compound  space group  system  theory  computed band gap Eg [eV]  experimental value
C2 Fe1 N2 S2  #2  -1.6% biaxial strain in the (001) plane  rVV10  0.4  unstrained C2 Fe1 N2 S2 (C2/m): band gap 3.2 eV (powder, diffuse reflectance)